WMoSe4 (space group P-6m2) (+2.4% biaxial strain in the (0001) plane, other dimensions held) was studied in PBE+D3(BJ) (remark: without LO-TO splitting), where its highest zone-center phonon frequency equals 341 cm⁻¹.
cubic GaP (gallium monophosphide) (space group F-43m) (lattice parameters set to InP values) was studied in PET-OMAD-S (machine-learned potential) (remark: without LO-TO splitting), where its highest zone-center phonon frequency equals 259 cm⁻¹. When unstrained GaP (zincblende, F-43m) is measured, the highest zone-centre phonon is 365 cm⁻¹ (quoted experimental phonon frequency).
Within PBE, beta-LiAl (space group Fd-3m) (remark: without LO-TO splitting) is found to have a highest zone-center phonon frequency of 360 cm⁻¹.
orthorhombic CsO (caesium peroxide) (space group Immm) was studied in r²SCAN (remark: without LO-TO splitting), where its highest zone-center phonon frequency equals 825 cm⁻¹. In the lab, it shows a highest zone-centre phonon of 742.5 cm⁻¹ (powder, Raman).
trigonal BInP2 (space group P3m1) was studied in PBEsol (remark: without LO-TO splitting), where its highest zone-center phonon frequency equals 700 cm⁻¹.
B2 AlSc (biaxial ε∥ = +4.5%, (111) plane) was studied in r²SCAN (remark: without LO-TO splitting), where its highest zone-center phonon frequency equals 291 cm⁻¹.
anatase hafnium dioxide (biaxial ε∥ = +0.5%, (001) plane) was studied in r²SCAN (remark: without LO-TO splitting), where its highest zone-center phonon frequency equals 654 cm⁻¹. In experiments on unstrained HfO2 (monoclinic, P21/c), the highest zone-centre phonon is 774 cm⁻¹ (highest Raman-active mode, Raman spectroscopy).
Within EAM (force field), hexagonal AlCo2Ni (space group P-6m2) (remark: doubtful: it relaxed to a cell whose proportions differ from the given one's by over 8%; without LO-TO splitting) is found to have a highest zone-center phonon frequency of 316 cm⁻¹.
Within GFN1-xTB (tight binding), B20 CoSi (space group P213) (+1.2% biaxial strain in the (001) plane) (remark: without LO-TO splitting) is found to have a highest zone-center phonon frequency of 405 cm⁻¹. Experiment gives unstrained CoSi (P213) a highest zone-centre phonon of 420 cm⁻¹ (single crystal, infrared reflectivity).
Within PBE+D4, trigonal Cd2SSe (space group P3m1) (remark: without LO-TO splitting) is found to have a highest zone-center phonon frequency of 262 cm⁻¹.
cubic Co3NPb (space group Pm-3m) was studied in PET-OMat-S (machine-learned potential) (remark: without LO-TO splitting), where its highest zone-center phonon frequency equals 470 cm⁻¹.
tetragonal Ag2K2SeTe (space group P4mm) (biaxial ε∥ = +1%, (001) plane) was studied in PBEsol (remark: without LO-TO splitting), where its highest zone-center phonon frequency equals 140 cm⁻¹.
Within PET-MAD-S 1.6 (machine-learned potential), monoclinic CdMg10Tl (space group C2) (remark: without LO-TO splitting) is found to have a highest zone-center phonon frequency of 262 cm⁻¹.
cubic trivanadium silicide (biaxial ε∥ = +0.5%, (111) plane) was studied in PET-MAD-S 1.6 (machine-learned potential) (remark: without LO-TO splitting), where its highest zone-center phonon frequency equals 360 cm⁻¹.
Within MACE-MPA-0 (machine-learned potential), tetragonal Al2CuNi (space group P4/mmm) (biaxial ε∥ = +2%, (001) plane) (remark: without LO-TO splitting) is found to have a highest zone-center phonon frequency of 340 cm⁻¹.
trigonal CNNbV (space group P3m1) was studied in PET-OMAD-S (machine-learned potential) (remark: without LO-TO splitting), where its highest zone-center phonon frequency equals 701 cm⁻¹.
Within PBE, B1 lithium fluoride (under uniaxial strain of -0.5% in the [001] direction) (remark: without LO-TO splitting) is found to have a highest zone-center phonon frequency of 294 cm⁻¹. Measurements on unstrained LiF (Fm-3m) find a highest zone-centre phonon of 305.2 cm⁻¹.
trigonal Al2Co (space group P-3m1) (P = 4 GPa) was studied in EAM (force field) (remark: without LO-TO splitting), where its highest zone-center phonon frequency equals 381 cm⁻¹.
Zn2STe (space group P-4m2) was studied in Stillinger-Weber (force field) (remark: without LO-TO splitting), where its highest zone-center phonon frequency equals 423 cm⁻¹.
Within PET-MAD-S 1.6 (machine-learned potential), tetragonal Na2PbS4Sr (space group I-42m) (remark: without LO-TO splitting) is found to have a highest zone-center phonon frequency of 306 cm⁻¹.
trigonal TiS2 (titanium disulphide) (space group P-3m1) (biaxial ε∥ = +3%, (0001) plane) was studied in optB88-vdW (remark: without LO-TO splitting), where its highest zone-center phonon frequency equals 329 cm⁻¹.
A15 Nb3Pt (space group Pm-3n) (P = 6 GPa) was studied in PBEsol (remark: without LO-TO splitting), where its highest zone-center phonon frequency equals 286 cm⁻¹.
Within SevenNet-0 (machine-learned potential), BaCaCd2O4 (space group P4/mmm) (remark: without LO-TO splitting) is found to have a highest zone-center phonon frequency of 514 cm⁻¹.
hexagonal KPZn (space group P63/mmc) was studied in PET-OMat-S+D3(BJ) (machine-learned potential) (remark: without LO-TO splitting), where its highest zone-center phonon frequency equals 326 cm⁻¹.
CoPtCu (space group I4mm) was studied in EAM (force field) (remark: without LO-TO splitting), where its highest zone-center phonon frequency equals 260 cm⁻¹.
Within LDA, YPdSn (space group F-43m) (remark: without LO-TO splitting) is found to have a highest zone-center phonon frequency of 173 cm⁻¹.
Within PBE+D3(BJ), orthorhombic LiGaBr4 (lithium tetrabromogallate) (space group Cmmm) (lattice parameters set to LiAlBr4 values) (remark: without LO-TO splitting) is found to have a highest zone-center phonon frequency of 367 cm⁻¹.
orthorhombic As3In5P2 (space group Imm2) (biaxial ε∥ = +1%, (010) plane) was studied in GFN1-xTB (tight binding) (remark: without LO-TO splitting), where its highest zone-center phonon frequency equals 336 cm⁻¹.
NaYAsBr (space group P4/mmm) (-2% biaxial strain in the (001) plane) was studied in PBEsol (remark: without LO-TO splitting), where its highest zone-center phonon frequency equals 212 cm⁻¹.
rhombohedral Co3PdSi4 (space group R3) was studied in GFN1-xTB (tight binding) (remark: without LO-TO splitting), where its highest zone-center phonon frequency equals 381 cm⁻¹.
perovskite-type BInSc3 was studied in PET-MAD-S 1.6 (machine-learned potential) (remark: without LO-TO splitting), where its highest zone-center phonon frequency equals 465 cm⁻¹.
La4Mn3FeSi4 (space group Pmm2) was studied in PET-OMat-S (machine-learned potential) (remark: without LO-TO splitting), where its highest zone-center phonon frequency equals 359 cm⁻¹.